Benchmark for C16H14N4NiO6S4 (P-1)

Volume: calculated: r²SCAN+rVV10 10.59 Å³/atom | lab: 11.37 Å³/atom (173 K, diffraction)